Simulation summary

SnSiC2 (space group P6_3mc), under uniaxial strain of -1.5% in the [0001] direction by WC (remark: doubtful: it includes the strain energy of another functional's geometry) => energy relative to the unstrained cell 3.291 meV/atom
ZrVN2 (space group Imm2) by DFT (PBEsol) => density 6.833 g/cm³, mean distance to the nearest neighbour 2.128 Å, lattice constant a 2.919 Å, lattice constant b 5.562 Å, lattice constant c 5.094 Å, mean distance from the Zr site to its 6 nearest neighbours 2.208 Å
In6PAs2Sb3 (space group Cm), -0.5% biaxial strain in the (100) plane by r2SCAN meta-GGA => lattice constant a 5.894 Å, lattice constant b 5.831 Å, lattice constant c 18.19 Å, density 6.559 g/cm³, mean distance to the nearest neighbour 2.773 Å, shortest distance from In to its first shell of neighbours 2.644 Å
KMgScN2 (space group P-4m2), under uniaxial strain of +2.4% in the [001] direction by PET-OMAD-S+D3(BJ) (machine-learned potential) => volume 18.5 Å³ per atom
HfTi3O8 (space group Cm), (100) biaxial strain, ε = -1% by DFT (PBEsol) => mean electron mass 1.01 electron masses
In4Se3S (space group P3m1) by HSE06@PBE => calculated smallest direct gap 1.077 eV
Cs2Ba2Cl3Br3 (space group P-4m2) by HSE06@PBE => calculated band gap 5.19 eV
NbTaCSi (space group R3m) by DFT (PBEsol) => volume 13.9 Å³ per atom
HfTi3Si4 (space group Pmmm) by DFT-LDA => density of states within about 0.2 eV of the Fermi level 0.493 states/eV per atom
CdMgSSe (space group P3m1) by DFT (PBE) => volume 26.4 Å³ per atom
Ca2OF2 (space group Cmmm), 1.5 GPa by DFT (PBEsol) => calculated band gap 2.97 eV
YCrB4 (space group Pbam) by DFT (PBE) => lattice constant a 5.934 Å, lattice constant b 11.47 Å, lattice constant c 3.441 Å [experimental value: a = 5.942, b = 11.483, c = 3.464 Å (single crystal, 294 K, single-crystal X-ray diffraction, on the paper's own axes)]
Hf2ZrTiO8 (space group R3m), at 6 GPa by PET-OMAD-S (machine-learned potential) => volume 10.1 Å³ per atom
HfZrSe4, two-dimensional crystal, in-plane ε_xx = ε_yy = +2% by rSCAN => hole mass (harmonic mean over directions) 0.199 m_e
Zn3HgSe4 (space group Pm), (010) biaxial strain, ε = -1.5% by Stillinger-Weber (force field) => volume 23.6 Å³ per atom
trigonal tellurium (space group P3_221), 1.5 GPa by DFT-LDA => volume 31.0 Å³ per atom [experimental value: Te (P3121) at ambient pressure: volume = 34.00 Å³/atom (diffraction)]